Within r²SCAN+rVV10, In3TeSe3 in R-3 is found to have a percentage of solar radiation absorbed by an opaque slab of 65 %, a daylight transmittance of a 10 nm film of 48 %, a hyperbolic window width of 0.00 eV and an average imaginary part of the interband relative permittivity (800–2500 nm) of 13.

Ca2PtZn2 in C2/m was studied in DFT-r2SCAN, where its theoretical VBM–CBM gap equals 0.00 eV.

Within DFT-r2SCAN, Ce2C3N6 in C2/m is found to have a nearest-neighbour C–N distance of 1.21 Å and a nearest-neighbour Ce–N distance of 2.47 Å.

NiCo2Mn3(PO4)6 in P1 was studied in r²SCAN+U, where its m_e* (DOS) equals 2.9 m₀, its electron effective density of states (Nc) at room temperature equals 1.2e+20 per cm³, its separation between the lowest conduction band and the next one of the same spin equals 0.00 eV, its energy separation to the opposite-spin conduction band minimum equals 0.99 eV, its hole effective mass m_h* equals 20 m₀ and its density of states effective mass of holes equals 11 m₀.

In12CuLa4 in Im-3m was studied in DFT-r2SCAN, where its reflectivity (450 nm) equals 64 %, its reflectivity (550 nm) equals 71 %, its reflectivity (633 nm) equals 74 % and its reflectivity (650 nm) equals 73 %.

alpha-CoC4N6 was studied in DFT-r2SCAN, where its elastic tensor component C44 equals 19.5 GPa, its elastic tensor component C55 equals 4.0 GPa and its elastic tensor component C66 equals 20.0 GPa.

TaTe2 in C2/m was studied in r²SCAN+rVV10, where its Pugh's ductility index (B/G) equals 1.79, its longitudinal speed of sound equals 2.64 km s⁻¹, its v_t equals 1.49 km s⁻¹, its average sound velocity equals 1.66 km s⁻¹, its T_D equals 164 K and its minimal lattice thermal conductivity (k_min) equals 0.34 W m-1 K-1.

Al9Co3Nd2 in Cmcm was studied in DFT-r2SCAN (remark: metallic, and in good metals electrons carry most of the heat), where its electronic contribution to the thermal conductivity at room temperature (Wiedemann–Franz law) equals 14 W m-1 K-1, its Pugh's ductility index (B/G) equals 1.46, its longitudinal speed of sound equals 6.47 km s⁻¹, its v_t equals 3.87 km s⁻¹, its average sound velocity equals 4.28 km s⁻¹, its T_D equals 505 K and its minimal lattice thermal conductivity (k_min) equals 1.2 W m-1 K-1.

C2H2Cl4 in P212121 was studied in r²SCAN+rVV10, where its volume equals 17.4 Å^3/atom. Experimentally, it has a volume of 18.68 Å³/atom (215 K, diffraction).

Ag5MgCa2 in I4/mmm was studied in DFT-r2SCAN, where its B_0 equals 56 GPa.

Sr2CoUO6 in P21/c was studied in r²SCAN+U, where its Θ_CW equals 16 K.

Within r²SCAN+rVV10, TlRb2Sb in P21/m is found to have an electron effective mass m_e* at 16° from a of 0.48 m₀, an electron effective mass along the b axis of 0.58 m₀ and an effective electron mass at 16° to the ab-plane normal of 1.3 m₀.